| compound | space group | case | method | remark | result | expt. |
|---|---|---|---|---|---|---|
| AuLi | Pmma | - | HSE12 | - | volume 15.2 Å³ per atom | - |
| HfNiSi2 | Pmn21 | - | r²SCAN | - | electron-phonon coupling constant λ 0.320; electrons' mean free path at 300 K 6.958 nm | - |
| Zr3CuAu2Ga3Sn3 | P-1 | - | MS-PBEl | - | energy of formation -0.49 eV per atom | - |
| CaAuCuGe2 | I-4m2 | - | LDA | - | density of states within about 0.2 eV of the Fermi level 0.302 states/eV per atom | - |
| PtAu | R-3m | - | GGA-PBEsol | - | lowest optical phonon at the zone centre (negative if imaginary) 69.88 cm⁻¹ | - |
| barium metaantimonate | C2/m | - | r²SCAN | - | volume 16.1 Å³ per atom | BaSb2O6 (P-31m): volume = 15.59 Å³/atom (294 K, diffraction) |
| SiH3I | Pmn21 | 4.5 GPa | DD-r2SCANH | - | calculated band gap 4.24 eV | - |
| Lu2NiZnSi2 | Pmm2 | - | r²SCAN | - | density 8.393 g/cm³; mean distance to the nearest neighbour 2.497 Å; lattice constant a 3.715 Å; lattice constant b 4.033 Å; lattice constant c 7.000 Å; mean distance from the Lu site to its 12 nearest neighbours 2.981 Å | - |
| wurtzite cadmium(II) selenide | P63mc | -2% biaxial strain parallel to (10-10) | HSE | - | calculated smallest direct gap 1.533 eV; energy relative to the unstrained cell 5.214 meV/atom; mean in-plane stress, positive in tension -1.429 GPa | unstrained CdSe (P63mc): band gap = 1.8 eV (0 K) |
| InB3Sb2As2 | Amm2 | -1.5% biaxial strain parallel to (001) | r2SCAN+D3(BJ)-ATM | - | volume 18.9 Å³ per atom | - |
| Zn3S2Se | Immm | - | WC | - | density of states within about 0.2 eV of the Fermi level 0.209 states/eV per atom | - |
| Ti6PdAg | Pm-3 | - | LDA | - | energy of formation -0.23 eV per atom | - |
| TaNi2P2 | P-3m1 | - | MACE-MPA-0 (machine-learned potential) | without LO-TO splitting | top optical phonon 348 cm⁻¹ | - |
| Cd3Hg2Zn2S7 | R3m | - | GGA-PBEsol | - | volume 23.3 Å³ per atom | - |
| ordered Ga0.5Al0.5As0.5Sb0.5 | P3m1 | - | r²SCAN | - | lattice constant a 4.164 Å; lattice constant c 6.883 Å; density 4.714 g/cm³; mean distance to the nearest neighbour 2.515 Å | - |
| AlB2-type chromium diboride | P6/mmm | - | GGA-PBEsol | - | volume 7.4 Å³ per atom | volume = 7.82 Å³/atom (diffraction) |